Simulation summary

Ag2Ni2AsO6 [C2/m] by r²SCAN => atomic volume 12.2 Å³/atom
Ti8O15 [#12] by r²SCAN (remark: the magnetic order is undecided) => maximum on-site magnetic moment 0.27 μ_B, μ0M 0.03 T, spin polarization ratio at the Fermi energy (absolute value) 44 %, energy gain of the FM state over the most stable alternative spin configuration 0.0 meV per magnetic atom
KSrCaNF2 [R3m] by r²SCAN => atomic volume 19.1 Å³/atom
LiMgCdGaO4 [P2/m] by r²SCAN => formation energy from the elements -2.08 eV/atom
CuBeTe2 [R3m], slab: large by r²SCAN => ΔE_CO* (r2SCAN) -0.85 eV
SrMgTe2 [P-3m1] by DD-r²SCANH with spin-orbit coupling => lowest direct band-to-band transition energy minus band gap in DD-r2SCANH 1.00 eV
Cr3Co2O12 [#198] by r²SCAN => bulk modulus 89 GPa
defect chalcopyrite zinc aluminum telluride by derived from a search for surface states (r²SCAN+rVV10) (remark: may differ on a face or cut of like energy) => fraction of the bulk semilocal band gap retained at the surface 71 %
potassium tetrasilicate (K2Si4O9) [#2] by HSE => calculated Eg 5.79 eV
(10-1) Sn5Al12CdO24 surface [#6] by r²SCAN (remark: may be polar) => specific surface energy 1.07 J m⁻²
BaHSi2B2O8F [#8] by r²SCAN => net magnetic moment μ 0.00 Bohr magnetons per atom
Ni13La3B2 [#191] by r²SCAN => formation energy from the elements -0.33 eV/atom
Li2GeO3 [C2/c], compare: mixture by RPBE => volume V from the Hammer–Hansen–Nørskov functional (RPBE) 9.05 Å³/atom, RPBE enthalpy of formation ΔHf at 0 K -1.785 eV/atom [experiment: Li2GeO3 (Cmc21): volume 10.66 Å³/atom (diffraction)]
CoSeS [P213], (100) surface by r²SCAN => work function Φ 4.73 eV
MoK2O3S [#12] by GW (G0W0 from r²SCAN) => calculated Eg 5.53 eV
(131) Pd4Mg surface [#65] by r²SCAN => work function Φ 4.60 eV
tuite (tricalcium orthophosphate), (0001) surface plane by r²SCAN => VBM depth below vacuum 4.87 eV
Al4PbO7 [#15], compare: mixture by DFT-LDA => V_LDA 12.89 Å³/atom, E_f (LDA) -2.977 eV/atom
ScBaSi [#129] by r²SCAN+rVV10 => formation energy from the elements -0.58 eV/atom
Al3AsP2 [Cc] by r²SCAN+rVV10 => volumetric mass density 2.86 g cm⁻³, E_hull (compound itself excluded from the hull) 3 meV per atom, energy of cohesion 4.26 eV/atom
Nb3Sb2Te5 [#224] by r²SCAN+rVV10 => atomic volume 23.9 Å³/atom
Na2IrO6H6 [#2] by r²SCAN+rVV10 => atomic volume 8.6 Å³/atom
Hf4AlN3 [#187] by r²SCAN => net magnetic moment μ 0.00 Bohr magnetons per atom
cinnabar-type mercury(II) selenide by r²SCAN+rVV10 => formation energy from the elements -0.25 eV/atom [experiment: HgSe (sphalerite, F-43m): formation enthalpy -58.6 kJ/mol, or -0.304 eV/atom]
(11-20) 6H-carborundum surface, atoms: as cut, against: water by HSE06, as a correction to r²SCAN+rVV10 => ionization potential from the HSE06 hybrid functional 6.21 eV, electron affinity (EA) from the HSE06 hybrid functional 3.30 eV [experiment: SiC (6H, P63mc): electron affinity 3.45 eV; SiC (phase not stated): ionisation energy 6.46 eV (p-type; sum of electron affinity and band gap)]
Cs3Ga2BTe2S4 [C2/c] by r²SCAN+rVV10 => volumetric mass density 3.97 g cm⁻³, E_hull (compound itself excluded from the hull) 73 meV per atom, energy of cohesion 3.68 eV/atom
GaP2O2N3 [#55], substitutional Si impurity at the Ga site (SiGa) by r²SCAN, against HSE06's band edges => donor ionization energy 0.58 eV, acceptor level above the VBM 4.01 eV, energy separation between the deepest defect level and the nearest band edge 0.58 eV
Zr12ZnAl3 [Im-3m] by r²SCAN => average energy of a set of vacancies 2.33 eV
D019 Ir3W by r²SCAN => volumetric mass density 21.86 g cm⁻³, E_hull (compound itself excluded from the hull) -65 meV per atom, energy of cohesion 7.70 eV/atom, density of states at the Fermi level 0.50 per eV per atom
Ni2WC8N8 [#140] by HSE => calculated smallest direct gap 2.53 eV
ScAgLu22Ba12O48 [#6] by r²SCAN => volumetric mass density 8.50 g cm⁻³, E_hull (compound itself excluded from the hull) 61 meV per atom, energy of cohesion 6.54 eV/atom
La3Mg3Ni2Rh [P-62m] by r²SCAN => net magnetic moment μ 0.00 Bohr magnetons per atom